{"formula": "AlN", "case": "neutral point defect Nᵢ, 48 atoms per supercell", "xc": "HSE06@PBE", "calculated largest energy gap near the Fermi level [eV]": 2.196, "calculated E_LUMO − E_HOMO [eV]": 2.050, "cell spin magnetic moment [μ_B]": 1, "maximum spin magnetic moment on a single atom [μ_B]": 0.207, "measured": "undoped AlN (2H, P63mc): band gap = 6.2 eV (300 K)"}
{"formula": "orthorhombic SiS₂", "xc": "HSE06@PBE", "calculated largest energy gap near the Fermi level [eV]": 3.737, "calculated E_LUMO − E_HOMO [eV]": 3.737}
{"formula": "Ag₂Nb₂N₃F₃", "sg": "C2, No. 5", "case": "point defect Co_{Ag} (next to 3 F and 2 N), Co doping level: 25%", "xc": "r2SCANh", "calculated largest energy gap near the Fermi level [eV]": 1.255, "calculated E_LUMO − E_HOMO [eV]": 1.255, "cell spin magnetic moment [μ_B]": 2, "maximum spin magnetic moment on a single atom [μ_B]": 1.810}
{"formula": "LiMnVO₄", "sg": "Cmcm, No. 63", "case": "point defect N_{O} (4-fold site), N doping level: 6.25%", "xc": "r²SCAN", "remark": "not the ground state", "calculated largest energy gap near the Fermi level [eV]": 0.669, "calculated E_LUMO − E_HOMO [eV]": 0.195}
{"formula": "BiSb3S3Te3", "sg": "Cm", "case": "neutral S interstitial, 30-atom cell", "xc": "revPBE+D3", "calculated largest energy gap near the Fermi level [eV]": 0.448, "calculated E_LUMO − E_HOMO [eV]": 0.448}
{"formula": "marshite (CuI)", "case": "neutral point defect Iᵢ, 32 atoms per supercell", "xc": "MS2", "calculated largest energy gap near the Fermi level [eV]": 1.310, "calculated E_LUMO − E_HOMO [eV]": 0.000, "measured": "undoped CuI (F-43m): band gap = 3.1 eV (approximate value)"}
{"formula": "zinc-blende TiC", "case": "point defect N_{C}, N doping level: 12.5%", "xc": "GGA-PBEsol", "calculated largest energy gap near the Fermi level [eV]": 0.335, "calculated E_LUMO − E_HOMO [eV]": 0.000}
{"formula": "HfSnSSe₃", "sg": "P3m1, No. 156", "case": "neutral point defect Se_{Sn}, 24 atoms per supercell", "xc": "HSE06@PBE", "calculated largest energy gap near the Fermi level [eV]": 1.057, "calculated E_LUMO − E_HOMO [eV]": 1.057}
{"formula": "Li3AsO4", "sg": "Pmn21", "case": "N substituting for O (site 3 of 3), 1 in 16", "xc": "HSE06@PBE", "remark": "doubtful", "calculated largest energy gap near the Fermi level [eV]": 2.590}
{"formula": "cubic SrTiO₃", "sg": "Pm-3m, No. 221", "case": "point defect Sn_{Ti}, substitution level 1/8", "xc": "GGA-PBE", "calculated largest energy gap near the Fermi level [eV]": 1.832, "calculated E_LUMO − E_HOMO [eV]": 1.832, "measured": "undoped SrTiO3 (perovskite, Pm-3m): band gap = 3.25 eV (ellipsometry)"}
{"formula": "GaAl₅N₆", "sg": "P3m1, No. 156", "case": "point defect Si_{Al} (site 3 of 5), Si doping level: 20%", "xc": "GGA-PBE", "calculated largest energy gap near the Fermi level [eV]": 2.512, "calculated E_LUMO − E_HOMO [eV]": 0.000}
{"formula": "Ga₃AlN₄", "sg": "Pmc2₁, No. 26", "case": "point defect Ge_{Al}, substitution level 1/4", "xc": "GGA-PBE", "calculated largest energy gap near the Fermi level [eV]": 1.820, "calculated E_LUMO − E_HOMO [eV]": 0.000, "measured": "Ga3AlN4 (alloy, P63mc): band gap = 3.95 eV (film, 106 nm, 300 K, spectroscopic ellipsometry)"}
{"formula": "Cs₄PdPtC₄", "sg": "P-3m1, No. 164", "case": "point defect Ag_{Pd}, substitution level 1/4", "xc": "GGA-PBE", "calculated largest energy gap near the Fermi level [eV]": 1.267, "calculated E_LUMO − E_HOMO [eV]": 0.000}
{"formula": "Pb₄SnSe₄Te", "sg": "Cm, No. 8", "case": "neutral point defect V_{Pb} (site 1 of 4), 30 atoms per supercell", "xc": "GGA-PBEsol", "calculated largest energy gap near the Fermi level [eV]": 0.347, "calculated E_LUMO − E_HOMO [eV]": 0.000, "measured": "undoped Pb4SnSe4Te (alloy, Fm-3m): band gap = 0.14 eV (300 K, handbook value)"}
{"formula": "Cd₃SeTe₂", "sg": "I-4m2, No. 119", "case": "neutral point defect V_{Cd} (next to 4 Te), 30 atoms per supercell", "xc": "GGA-PBEsol", "remark": "doubtful: the moment doesn't fit the electron count, so bands are partly filled on this k-mesh", "calculated largest energy gap near the Fermi level [eV]": 0.568, "calculated E_LUMO − E_HOMO [eV]": 0.000}
{"formula": "2H-MoS2", "sg": "P63/mmc", "case": "under +0.75% of biaxial strain in the (0001) plane", "xc": "HSE", "calculated largest energy gap near the Fermi level [eV]": 1.276, "calculated E_LUMO − E_HOMO [eV]": 1.276}
{"formula": "Sn₃Ge₂SiN₈", "sg": "Imm2, No. 44", "case": "point defect Ga_{Ge}, substitution level 1/4", "xc": "GGA-PBE", "calculated largest energy gap near the Fermi level [eV]": 0.759, "calculated E_LUMO − E_HOMO [eV]": 0.000}
{"formula": "α-GeTe", "sg": "R3m", "case": "Sb substituting for Te, under +1.6% of biaxial strain in the (0001) plane, 1 in 16", "xc": "GGA-PBEsol", "calculated largest energy gap near the Fermi level [eV]": 0.278, "calculated E_LUMO − E_HOMO [eV]": 0.000, "measured": "undoped GeTe (R3m): optical gap = 0.5 eV"}
{"formula": "NaGe₃P₃", "sg": "Pmc2₁, No. 26", "case": "point defect Li_{Na}, substitution level 1/4", "xc": "HSE06@PBE", "calculated largest energy gap near the Fermi level [eV]": 1.542, "calculated E_LUMO − E_HOMO [eV]": 1.542, "measured": "undoped NaGe3P3 (Pmc21): band gap = 2.06 eV (powder, diffuse reflectance)"}
{"formula": "wurtzite ZnS", "case": "point defect Cd_{Zn}, substitution level 1/18", "xc": "r²SCAN", "calculated largest energy gap near the Fermi level [eV]": 2.686, "calculated E_LUMO − E_HOMO [eV]": 2.686, "measured": "undoped ZnS (2H, P63mc): band gap = 3.91 eV (2 K, gap at Gamma)"}
{"formula": "Cd₃Zn₃S₄Se₂", "sg": "P3m1, No. 156", "case": "point defect Al_{Cd} (site 2 of 3), substitution level 1/9", "xc": "LDA", "calculated largest energy gap near the Fermi level [eV]": 1.054, "calculated E_LUMO − E_HOMO [eV]": 0.000}
{"formula": "Mg₃CdO₄", "sg": "Pm-3m, No. 221", "case": "neutral point defect Mg_{Cd}, 32 atoms per supercell", "xc": "r²SCAN", "calculated largest energy gap near the Fermi level [eV]": 2.026, "calculated E_LUMO − E_HOMO [eV]": 2.026}
{"formula": "InAl2N3", "sg": "P3m1", "case": "Se substituting for N (site 4 of 6), 1 in 18", "xc": "LDA", "calculated largest energy gap near the Fermi level [eV]": 0.347, "calculated E_LUMO − E_HOMO [eV]": 0.000}
{"formula": "GeO2", "sg": "C2/m", "xc": "HSE06+D3(BJ)-ATM", "calculated largest energy gap near the Fermi level [eV]": 3.182, "calculated E_LUMO − E_HOMO [eV]": 3.182, "measured": "GeO2 (rutile, P42/mnm): band gap = 4.68 eV"}